DFT results

At the r2SCAN level, HgPb₂ (space group I4/mcm) (on the lattice of RhPb2) shows a mean distance to the nearest neighbour of 2.942 Å and a mean distance from the Hg site to its 10 nearest neighbours of 2.942 Å.

According to r2SCAN, KAlZr2O6 (space group Amm2) (started as Amm2) has a lattice constant a of 7.306 Å, a lattice constant b of 5.697 Å, a lattice constant c of 8.642 Å, a density of 3.181 g/cm³, a mean distance to the nearest neighbour of 1.962 Å and a shortest distance from Al to another atom of 1.807 Å.

According to PBE, Tm₄Ho₈Ni₅Sb (space group Immm) has a volume of 23.9 Å³ per atom.

According to PET-OMat-S (machine-learned potential), GeScSbSe₄ (space group I4̄m2) (-2.4% uniaxial strain along [001]) has a volume of 24.8 Å³ per atom.

At the r2SCAN+rVV10 level, Ta₈Nb₂Ge₅ (space group C2/m) shows a formation energy of 0.04 eV per atom.

At the HSE06@PBE level, cubic pyrochlore Ca₂Nb₂O₇ shows a theoretical smallest direct gap of 3.704 eV.

According to LDA, GeSi₃O₈ (space group C2/m) has a hole mass (harmonic mean over directions) of 1.226 m_e.

At the LDA level, CuInBr₄ (space group C2/m) (remark: doubtful) shows an electron effective mass of 0.33 electron masses.

Experiment gives HgTe (F-43m) a volume of 33.70 Å³/atom (diffraction). At the r2SCAN level, cinnabar HgTe shows a volume of 32.8 Å³ per atom.

According to MACE-MPA-0 (machine-learned potential), Sn₃SiGe₄ (space group Cm) has a volume of 27.4 Å³ per atom.

At the PBE level, a 2D form of ZrMoS₄ shows a formation energy of -1.04 eV per atom.

At the vdW-DF level, a 2D form of VS₂ (on the lattice of VSe2) shows a magnetic moment of 0.33 μB per atom.

At the PET-OMat-S (machine-learned potential) level, Co₃Au (space group Pm3̄m) (+4.5% uniaxial strain along [111]) shows a volume of 13.0 Å³ per atom.

According to PBE, Cu₃Au₂Ag₃Sn₄ (space group P2/m) has a formation energy of 0.03 eV per atom.

According to revTPSS, SiGe (space group P63/mmc) has a density of states within about 0.2 eV of the Fermi level of 0.370 states/eV per atom and an energy relative to the P3m1 structure of 239.5 meV/atom.

According to PET-MAD-S 1.6 (machine-learned potential), Hf₂GeSiTe₂ (space group P4̄m2) (+1% biaxial strain in the (001) plane) (remark: doubtful: it relaxed to a cell whose proportions differ from the given one's by over 8%) has a volume of 23.2 Å³ per atom.

According to PBEsol, FeNiHf2O6 (space group R3) (+1.5% biaxial strain in the (0001) plane) has a largest spin moment on one atom of 3.671 μB and a mean in-plane stress, positive in tension of 5.901 GPa.

At the PBE level, Pb₂SnTiO₆ (space group P4mm) shows an electron effective mass of 0.49 electron masses.

According to PBE, Re₅As₄ (space group I4/m) has a theoretical band gap of 0.00 eV.

According to PBEsol, MgZnSiO4 (space group I212121) (+0.5% uniaxial strain along [010]) has an energy relative to the unstrained cell of 0.015 meV/atom and a uniaxial stress, positive in tension of 0.223 GPa.

According to PW91, SbBN₂ (space group P6̄m2) (on the lattice of AlBN2) has a density of states within about 0.2 eV of the Fermi level of 0.384 states/eV per atom.

In experiments on unstrained CdTe (F-43m), the bulk modulus is 42.1 GPa. According to r2SCAN, cinnabar CdTe (space group P3₂21) (on the lattice of HgTe) (remark: doubtful) has a bulk modulus of 38 GPa.

At the PBEsol level, ZrS2 (space group P42/nmc) shows a volume of 20.0 Å³ per atom.

At the LDA level, rock-salt VC (space group Fm-3m) shows a density of states within about 0.2 eV of the Fermi level of 0.530 states/eV per atom and a mean Fermi velocity of 4.923 10⁵ m/s.

According to PBE+U, a sheet of FeGaO2Br2 (remark: doubtful) has an ionization energy of 6.76 eV.

According to PBE+D3(BJ), MgCdZn₂Te₄ (space group Cm) has a theoretical band gap of 1.10 eV.

According to PBE, Li2ZnVO4 (space group P-6m2) has a volume of 10.4 Å³ per atom.

At the HSE06 level, VSnS₄ (space group P3m1) shows a theoretical band gap of 0.44 eV.

At the PBE level, AuAg₄ (space group R3̄m) shows a volume of 17.8 Å³ per atom.

Experimentally, unstrained HgGa2S4 (I-4) has a band gap of 2.84 eV (single crystal, photoelectric measurements). According to r2SCAN, HgGa₂S₄ (space group Ama2) (+2.4% biaxial strain in the (001) plane) has a theoretical band gap of 1.03 eV.

According to optB88-vdW, WAg (space group Cmmm) has a volume of 16.7 Å³ per atom.

At the MACE-MPA-0 (machine-learned potential) level, SnZn₃O₄ (space group Cm) (remark: without LO-TO splitting) shows a highest zone-center phonon of 486 cm⁻¹.